First-principles data

Q: What does PET-OMAD-S (machine-learned potential) give for Al5Nb3 [Pmmm]?
A: The VRH shear modulus G is 79.38 GPa, the Hill-averaged Young's modulus is 197.5 GPa, the Voigt-Reuss-Hill Poisson ratio ν_VRH is 0.244, the longitudinal sound velocity v_l (polycrystalline) is 6.623 km/s, the polycrystalline transverse sound velocity is 3.853 km/s and the Debye temperature (elastic) is 504.5 K.

Task: estimate the GFN1-xTB (tight binding) result for SnSi5 [P3m1].
Answer: VRH shear modulus G 35.62 GPa, Hill-averaged Young's modulus 92.47 GPa, single-crystal elastic constant C11 125.9 GPa, single-crystal elastic constant C12 51.19 GPa, single-crystal elastic constant C13 45.39 GPa and single-crystal elastic constant C33 152.3 GPa

Q: What does DFT (LDA) give for ordered W0.5Mo0.5STe [P-6m2] (remark: doubtful)?
A: The VRH shear modulus G is 43.92 GPa, the Hill-averaged Young's modulus is 104.2 GPa, the single-crystal elastic constant C11 is 203.5 GPa, the single-crystal elastic constant C12 is 45.08 GPa, the single-crystal elastic constant C13 is 12.86 GPa and the single-crystal elastic constant C33 is 55.25 GPa.

Q: What does DFT-PBEsol give for wurtzite ZnO?
A: The VRH shear modulus G is 40.70 GPa, the Hill-averaged Young's modulus is 111.7 GPa, the single-crystal elastic constant C11 is 204.6 GPa, the single-crystal elastic constant C12 is 124.3 GPa and the single-crystal elastic constant C13 is 110.3 GPa.
As measured, it has a shear modulus of 46.3 GPa (wurtzite, single crystal, 298 K, Hill average from single-crystal constants, ultrasonic pulse), a Young's modulus of 125 GPa (polycrystal, 298 K), a C11 of 209.7 GPa (single crystal, 300 K), a C12 of 121.1 GPa (zincite, single crystal, 298 K) and a C13 of 105.1 GPa (zincite, single crystal, 298 K).

Q: What does PET-MAD-S 1.6 (machine-learned potential) give for Sn4InAu3 [P-3m1]?
A: The VRH shear modulus G is 11.33 GPa, the Hill-averaged Young's modulus is 31.80 GPa, the single-crystal elastic constant C11 is 85.30 GPa, the single-crystal elastic constant C12 is 56.03 GPa, the single-crystal elastic constant C13 is 48.56 GPa and the single-crystal elastic constant C33 is 50.92 GPa.

Task: estimate the PET-OMAD-S+D3(BJ) (machine-learned potential) result for In2ZnSe4 [Aem2].
Answer: VRH shear modulus G 21.38 GPa, Hill-averaged Young's modulus 54.52 GPa, highest phonon frequency at q = 0 for the cell used in the calculation 229.2 cm⁻¹, energy relative to the I-4 ordering 8.525 meV per atom, Voigt-Reuss-Hill Poisson ratio ν_VRH 0.275 and longitudinal sound velocity v_l (polycrystalline) 3.455 km/s

Task: estimate the PET-OMat-S (machine-learned potential) result for V3Al3As8 [R3].
Answer: VRH shear modulus G 12.32 GPa, Hill-averaged Young's modulus 34.11 GPa, single-crystal elastic constant C11 66.97 GPa, single-crystal elastic constant C12 41.36 GPa, single-crystal elastic constant C13 40.72 GPa and single-crystal elastic constant C33 63.37 GPa

Task: estimate the EAM (force field) result for PtCo [Pm-3m] (remark: doubtful: the cell is unstable against strain in DFT).
Answer: VRH shear modulus G 40.96 GPa, Hill-averaged Young's modulus 116.1 GPa, single-crystal elastic constant C11 245.7 GPa, single-crystal elastic constant C12 226.7 GPa, single-crystal elastic constant C44 95.87 GPa and Voigt-Reuss-Hill Poisson ratio ν_VRH 0.417
As measured, PtCo (phase not stated) has a Young's modulus of 196.13 GPa (tempered after quenching, partly ordered).

Q: What does SevenNet-l3i5 (machine-learned potential) give for HfTi2CN2 [P3m1]?
A: The VRH shear modulus G is 142.3 GPa, the Hill-averaged Young's modulus is 361.3 GPa, the single-crystal elastic constant C11 is 437.0 GPa, the single-crystal elastic constant C12 is 169.5 GPa, the single-crystal elastic constant C13 is 175.0 GPa and the single-crystal elastic constant C33 is 439.6 GPa.

Task: estimate the DFT-PBEsol result for ordered Cd0.5Hg0.5S [P-4m2].
Answer: VRH shear modulus G 16.60 GPa, Hill-averaged Young's modulus 45.64 GPa, single-crystal elastic constant C11 89.65 GPa, single-crystal elastic constant C12 38.82 GPa and single-crystal elastic constant C13 54.74 GPa

Q: What does EAM (force field) give for CuCo [Cmmm]?
A: The VRH shear modulus G is 61.16 GPa, the Hill-averaged Young's modulus is 160.1 GPa, the Voigt-Reuss-Hill Poisson ratio ν_VRH is 0.309, the longitudinal sound velocity v_l (polycrystalline) is 4.989 km/s, the polycrystalline transverse sound velocity is 2.624 km/s and the Debye temperature (elastic) is 387.6 K.

Q: What does rigid-ion Morse (force field) give for Zn2CaO3 [C2]?
A: The VRH shear modulus G is 21.34 GPa and the Hill-averaged Young's modulus is 60.33 GPa.

Q: What does PET-MAD-S 1.6+D3(BJ) (machine-learned potential) give for ordered Cd0.5Hg0.5Cl2 [C2/m]?
A: The VRH shear modulus G is 8.47 GPa, the Hill-averaged Young's modulus is 22.83 GPa and the Voigt-Reuss-Hill Poisson ratio ν_VRH is 0.347.

Task: estimate the PET-OMat-S (machine-learned potential) result for Nb2Ta2C3 [I4/mmm].
Answer: VRH shear modulus G 144.4 GPa, Hill-averaged Young's modulus 366.9 GPa, single-crystal elastic constant C11 542.3 GPa, single-crystal elastic constant C12 129.8 GPa, single-crystal elastic constant C13 142.5 GPa and single-crystal elastic constant C33 480.9 GPa

Q: What does MACE-MPA-0 (machine-learned potential) give for LaYGa2O6 [Fm-3m]?
A: The VRH shear modulus G is 96.86 GPa, the Hill-averaged Young's modulus is 248.2 GPa, the single-crystal elastic constant C11 is 315.9 GPa, the single-crystal elastic constant C12 is 125.9 GPa and the single-crystal elastic constant C44 is 98.11 GPa.

Q: What does PET-OMat-S (machine-learned potential) give for Ni [Fm-3m]?
A: The VRH shear modulus G is 93.10 GPa, the Hill-averaged Young's modulus is 242.8 GPa, the single-crystal elastic constant C11 is 283.5 GPa, the single-crystal elastic constant C12 is 168.2 GPa, the single-crystal elastic constant C44 is 128.3 GPa and the Voigt-Reuss-Hill Poisson ratio ν_VRH is 0.304.
Measurements on it find a shear modulus of 76 GPa (fcc), a Young's modulus of 207 GPa, a C11 of 245 GPa (fcc), a C12 of 154.9 GPa (single crystal, 300 K), a C44 of 124.2 GPa (fcc) and a Poisson's ratio of 0.31 (fcc, 298 K).

Task: estimate the MACE-MPA-0 (machine-learned potential) result for LaN [Fm-3m] (on the lattice of PrN).
Answer: VRH shear modulus G 71.42 GPa, Hill-averaged Young's modulus 186.2 GPa, single-crystal elastic constant C11 256.9 GPa, single-crystal elastic constant C12 108.6 GPa, single-crystal elastic constant C44 69.66 GPa and Voigt-Reuss-Hill Poisson ratio ν_VRH 0.304

Task: estimate the PET-OMat-S (machine-learned potential) result for TaNbP2 [Fmm2].
Answer: VRH shear modulus G 123.0 GPa, Hill-averaged Young's modulus 305.1 GPa, highest phonon frequency at q = 0 for the cell used in the calculation 393.3 cm⁻¹ and energy relative to the Pmm2 ordering 0.115 meV per atom

Task: estimate the PET-OMat-S (machine-learned potential) result for ordered Zr0.25Ti0.75Si0.75Ge0.25 [Pm].
Answer: VRH shear modulus G 82.81 GPa and Hill-averaged Young's modulus 207.0 GPa

Task: estimate the DFT-PBEsol result for ordered In0.5Al0.5Sb [R3m].
Answer: VRH shear modulus G 24.48 GPa, Hill-averaged Young's modulus 62.74 GPa, single-crystal elastic constant C11 84.82 GPa, single-crystal elastic constant C12 31.52 GPa and single-crystal elastic constant C13 26.73 GPa

Task: estimate the PET-OMAD-S (machine-learned potential) result for KSbO3 [R-3].
Answer: VRH shear modulus G 32.22 GPa, Hill-averaged Young's modulus 83.45 GPa, single-crystal elastic constant C11 162.1 GPa, single-crystal elastic constant C12 76.00 GPa, single-crystal elastic constant C13 26.16 GPa and single-crystal elastic constant C33 83.95 GPa

Q: What does DFT-PBE give for GaCa6N5 [P63/mcm] (same cell size and shape as Sr6GaN5)?
A: The VRH shear modulus G is 12.18 GPa, the Hill-averaged Young's modulus is 31.53 GPa, the single-crystal elastic constant C11 is 72.21 GPa, the single-crystal elastic constant C12 is 19.57 GPa and the single-crystal elastic constant C13 is -15.67 GPa.

Q: What does MACE-MPA-0 (machine-learned potential) give for ZnCdMgO3 [P3m1]?
A: The VRH shear modulus G is 27.38 GPa, the Hill-averaged Young's modulus is 75.53 GPa, the single-crystal elastic constant C11 is 142.6 GPa, the single-crystal elastic constant C12 is 79.53 GPa, the single-crystal elastic constant C13 is 82.19 GPa and the single-crystal elastic constant C33 is 168.5 GPa.

Task: estimate the MACE-MPA-0 (machine-learned potential) result for Au8O3S [P-42m].
Answer: VRH shear modulus G 5.24 GPa, Hill-averaged Young's modulus 15.37 GPa, single-crystal elastic constant C11 83.28 GPa, single-crystal elastic constant C12 73.35 GPa, single-crystal elastic constant C13 71.53 GPa and single-crystal elastic constant C33 80.51 GPa